NiHfF6 (space group R-3) by r2SCAN+U => maximum atomic magnetic moment μ_max 1.77 μB, saturation magnetic polarisation J_s 0.00 T, FM stabilisation energy against the most favourable competing order -1 meV per magnetic atom
Mg9V10O24 (space group P-1) by r2SCAN+U => maximum atomic magnetic moment μ_max 1.56 μB, saturation magnetic polarisation J_s 0.00 T, FM stabilisation energy against the most favourable competing order -24 meV per magnetic atom
Cr2TiSe4 (space group C2/m) by r2SCAN => maximum atomic magnetic moment μ_max 3.16 μB, saturation magnetic polarisation J_s 0.66 T, absolute DOS spin polarization at E_F 100 %, FM stabilisation energy against the most favourable competing order 26 meV per magnetic atom
Mo4N3 (space group I4/mmm) by r2SCAN => maximum atomic magnetic moment μ_max 0.57 μB, saturation magnetic polarisation J_s 0.00 T, absolute DOS spin polarization at E_F 0.00 %, FM stabilisation energy against the most favourable competing order -24 meV per magnetic atom
Fe6CoSi (space group P4/mmm) by r2SCAN => maximum atomic magnetic moment μ_max 2.66 μB, saturation magnetic polarisation J_s 2.17 T, absolute DOS spin polarization at E_F 35 %, FM stabilisation energy against the most favourable competing order 69 meV per magnetic atom
Mg5VO6 (space group C2/m) by r2SCAN+U => maximum atomic magnetic moment μ_max 2.24 μB, saturation magnetic polarisation J_s 0.00 T, FM stabilisation energy against the most favourable competing order -4 meV per magnetic atom
Sr3CaHg (space group Cm) by r2SCAN (remark: the magnetic order is undecided) => maximum atomic magnetic moment μ_max 0.08 μB, saturation magnetic polarisation J_s 0.02 T, absolute DOS spin polarization at E_F 19 %
Ca3NiMnO6 (space group R-3c) by r2SCAN => maximum atomic magnetic moment μ_max 2.46 μB, saturation magnetic polarisation J_s 0.00 T, FM stabilisation energy against the most favourable competing order -19 meV per magnetic atom; vs experiment: ordered moment 2.2 μB (for Mn, neutron powder diffraction)
VFeP (space group Pnma) by r2SCAN => maximum atomic magnetic moment μ_max 0.66 μB, saturation magnetic polarisation J_s 0.00 T, absolute DOS spin polarization at E_F 0.00 %, FM stabilisation energy against the most favourable competing order -7 meV per magnetic atom
Gd3GaO (space group Pm-3m) by r2SCAN => maximum atomic magnetic moment μ_max 7.01 μB, saturation magnetic polarisation J_s 0.00 T, absolute DOS spin polarization at E_F 0.00 %, FM stabilisation energy against the most favourable competing order -24 meV per magnetic atom
Mn2Pd5Sn (space group Pbam) by r2SCAN+rVV10 => maximum atomic magnetic moment μ_max 4.22 μB, saturation magnetic polarisation J_s 0.00 T, absolute DOS spin polarization at E_F 0.00 %, FM stabilisation energy against the most favourable competing order -6 meV per magnetic atom
Ba8La (space group I4/mmm) by r2SCAN => maximum atomic magnetic moment μ_max 0.63 μB, saturation magnetic polarisation J_s 0.02 T, absolute DOS spin polarization at E_F 57 %, FM stabilisation energy against the most favourable competing order 9 meV per magnetic atom